Simulation summary

Task: estimate the PET-OMat-S (machine-learned potential) result for the (11-20) surface of BaYbPBr [R3m] (6.7 Å film).
Answer: surface energy 0.59 J/m²

Task: estimate the PBEsol result for the (11-20) surface of Cd1 Hg1 S1 Se1 [R3m] (d_slab = 8.5 Å).
Answer: electron affinity 4.63 eV

Q: What does PBE give for CdHg3SeSTe2 [Cm]?
A: The highest zone-centre vibration of the computed cell is 225.2 cm⁻¹ and the energy of mixing from CdHg3Se2Te2 and CdHg3S2Te2 in the Cmm2 structure is 0.767 meV/atom.

Q: What does PBE+D3(BJ) give for a two-dimensional structure of Ge1 S2 Se2 Sn1 [Pm] (1-layer)?
A: The energy of formation is -0.23 eV per atom.

Task: estimate the PBEsol result for magnesium zinc cadmium selenide (Mg5ZnCdSe7) [Imm2] (remark: doubtful: the gap is so narrow that the bands may be inverted).
Answer: hole mass (harmonic mean over directions) 0.491 m_e

Q: What does PBE give for neutral v(Ti) in Sc-Ti-Co compound ScTiCo4 [F-43m] (24-atom cell, chemical potentials of the pure elements) (remark: doubtful)?
A: The defect formation energy is 2.27 eV.

Q: What does MACE-MPA-0 (machine-learned potential) give for the (100) surface of MnFeGaBi [Pmn21] (4.1 Å film)?
A: The surface energy is 0.66 J/m².

Task: estimate the PET-OMat-S (machine-learned potential) result for In3 P1 Sb2 [Imm2].
Answer: volume 32.9 Å³ per atom

Task: estimate the PBEsol result for La1 O8 Si2 Ta1 [I-4m2].
Answer: lattice constant a 6.864 Å, lattice constant c 5.987 Å, density 5.934 g/cm³, mean distance to the nearest neighbour 1.744 Å and shortest distance between two atoms 1.635 Å

Q: What does PBEsol give for the (0 1 0) surface of anti-PbCl2-type rubidium sulfide (d_slab = 7.6 Å)?
A: The ionization potential is 2.84 eV.

Task: estimate the r2SCAN result for La substituting for Sr in SrIr2 [I41/amd] (under -1% of biaxial strain in the (001) plane, 12.5% La).
Answer: density of states within about 0.4 eV of the Fermi level 0.828 states/eV per atom

Task: estimate the PBEsol result for the (1 0 0) surface of rubidium zirconium iron arsenide (RbZrFeAs2) [I-4m2] (d_slab = 6.3 Å).
Answer: surface energy 0.98 J/m²

Q: What does PET-OMat-S (machine-learned potential) give for silver indium gallium telluride (Ag2InGaTe4) [I-4]?
A: The shear modulus (Hill average) is 14.26 GPa, the Young's modulus (Hill average) is 37.97 GPa, the energy of mixing from AgInTe2 and AgGaTe2 in the I-42d structure is 1.308 meV/atom, the Poisson's ratio (Hill average) is 0.332, the longitudinal speed of sound in a polycrystal is 3.162 km/s and the transverse speed of sound in a polycrystal is 1.587 km/s.

Task: estimate the PBE result for the (1 0 0) surface of Fe-Co-Ni compound FeCoNi [I4mm] (d_slab = 3.7 Å).
Answer: net moment 1.87 μB per atom

Task: estimate the PBE+D4 result for the (110) surface of B2 KCl [Pm-3m] (13.6 Å film).
Answer: ionization potential 5.44 eV
Experiment gives KCl (phase not stated) an ionisation energy of 8.6 eV (valence band below vacuum level, electron absorption).

Q: What does LDA give for cotunnite strontium fluoride?
A: The volume is 13.8 Å³ per atom.
Measurements on SrF2 (Fm-3m) find a volume of 15.54 Å³/atom (diffraction).

Q: What does PBEsol give for the (0 0 1) surface of yttrium hafnium oxide (Y2HfO5) [Cmcm] (d_slab = 10.9 Å)?
A: The electron affinity is 1.29 eV.

Q: What does PBE give for the (11-20) surface of hafnium tungsten carbide (HfWC) [P3m1] (d_slab = 4.6 Å) (remark: doubtful: it includes the strain energy of another functional's geometry)?
A: The surface energy is 2.91 J/m².

Q: What does HSE06@PBE give for Ga(In) in cubic indium phosphide [F-43m] (1 out of 16)?
A: The computed widest gap near the Fermi level is 1.523 eV and the computed gap between filled and empty levels is 1.523 eV.
As measured, undoped InP (F-43m) has a band gap of 1.35 eV (300 K).

Q: What does HSE06@PBE give for the (1 0 0) surface of monoclinic gallium oxide (d_slab = 11.9 Å)?
A: The computed smallest direct gap is 3.951 eV.
In experiments on bulk Ga2O3 (β, C2/m), the smallest direct gap is 4.9 eV (ARPES).

Task: estimate the PBE result for the (100) surface of YNbO4 [P21] (15.6 Å film).
Answer: surface energy 0.84 J/m²

Task: estimate the SCAN result for TaNbAl6 [C2/m].
Answer: density of states within about 0.4 eV of the Fermi level 0.138 states/eV per atom

Q: What does PBE give for the Fe-Co compound Fe7Co [Im-3m]?
A: The density of states within about 0.4 eV of the Fermi level is 0.778 states/eV per atom, the spin polarisation near the Fermi level is 11.67 % and the largest spin moment on one atom is 2.447 μB.

Q: What does revPBE give for the Nb-W-Mo compound NbWMo [P3m1]?
A: The density of states within about 0.2 eV of the Fermi level is 0.491 states/eV per atom and the mean Fermi velocity is 7.673 10⁵ m/s.

Q: What does r2SCAN+rVV10 give for a two-dimensional structure of lead tetrafluoride [I4/mmm] (3-layer stack)?
A: The computed smallest direct gap is 2.820 eV.

Q: What does HSE03 give for the (11-20) surface of hexagonal cadmium telluride [P63mc] (d_slab = 9.2 Å)?
A: The ionization potential is 5.78 eV.
As measured, CdTe (F-43m) has an ionisation energy of 5.9 eV (photoemission threshold).

Q: What does PBE give for neutral v(Hf) in scandium hafnium silicide (ScHfSi) [P63/mmc] (36-atom cell, chemical potentials of the pure elements) (remark: doubtful: it includes the strain energy of another functional's geometry)?
A: The defect formation energy is -0.16 eV.

Q: What does HSE06@PBE give for the (11-20) surface of magnesium germanium nitride [P3m1] (d_slab = 8.0 Å)?
A: The computed band gap is 1.98 eV.
When MgGeN2 (Pna21) is measured, the band gap is 4.28 eV (film, optical transmittance).

Q: What does PBEsol give for the (11-20) surface of calcium indium aluminum oxide (CaInAlO4) [R3m] (d_slab = 5.1 Å)?
A: The electron affinity is 3.36 eV.

Q: What does LDA give for the (0 1 0) surface of Ti-Mo-Pt-Ni compound TiMoPt2Ni2 [Cm] (d_slab = 5.5 Å)?
A: The density of states within about 0.2 eV of the Fermi level is 0.943 states/eV per atom.

Q: What does WC give for Au substituting for Mg in Ca2Mg3In [R-3m] (1 in 12)?
A: The density of states within about 0.4 eV of the Fermi level is 0.588 states/eV per atom.

Q: What does r2SCAN+rVV10 give for Ga3SeS2 [C2/m]?
A: The hole mass (harmonic mean over directions) is 0.404 m_e.